BaTa2Nb2O6 (P4/mmm)
functional: anisotropic Eliashberg theory in r2SCAN
anisotropic Migdal–Eliashberg critical temperature T_c calculated with r²SCAN: 0.0 K

SrSnP (P4/nmm)
functional: anisotropic Eliashberg theory in r2SCAN
anisotropic Migdal–Eliashberg critical temperature T_c calculated with r²SCAN: 1.7 K
experimental value: superconducting temperature 2.3 K (by heat capacity, on a single crystal)

CaTaN2 (R-3m)
functional: anisotropic Eliashberg theory in r2SCAN
anisotropic Migdal–Eliashberg critical temperature T_c calculated with r²SCAN: 16.6 K

Zr2Nb2MoAl (Ama2)
functional: anisotropic Eliashberg theory in r2SCAN
anisotropic Migdal–Eliashberg critical temperature T_c calculated with r²SCAN: 11.1 K

Zr5Bi3Se (P6_3/mcm)
functional: anisotropic Eliashberg theory in r2SCAN
anisotropic Migdal–Eliashberg critical temperature T_c calculated with r²SCAN: 1.5 K

Ba2AgO2Cl2 (I4/mmm)
functional: anisotropic Eliashberg theory in r2SCAN
anisotropic Migdal–Eliashberg critical temperature T_c calculated with r²SCAN: 0.0 K

Li3Pd2 (R-3m)
functional: anisotropic Eliashberg theory in r2SCAN
anisotropic Migdal–Eliashberg critical temperature T_c calculated with r²SCAN: 0.0 K

Sr2Ir5B4 (Fmmm)
functional: anisotropic Eliashberg theory in r2SCAN
anisotropic Migdal–Eliashberg critical temperature T_c calculated with r²SCAN: 8.2 K

Y2B3C5 (Amm2)
functional: anisotropic Eliashberg theory in r2SCAN
anisotropic Migdal–Eliashberg critical temperature T_c calculated with r²SCAN: 12.8 K

MoIr (P4/mmm)
functional: anisotropic Eliashberg theory in r2SCAN
anisotropic Migdal–Eliashberg critical temperature T_c calculated with r²SCAN: 0.4 K
experimental value: MoIr (P63/mmc): superconducting temperature 1.85 K (atomically disordered)

MgTiRh2 (Fm-3m)
functional: anisotropic Eliashberg theory in r2SCAN
anisotropic Migdal–Eliashberg critical temperature T_c calculated with r²SCAN: 0.0 K

Nb12Ge3Sb (Fm-3)
functional: anisotropic Eliashberg theory in r2SCAN
anisotropic Migdal–Eliashberg critical temperature T_c calculated with r²SCAN: 24.7 K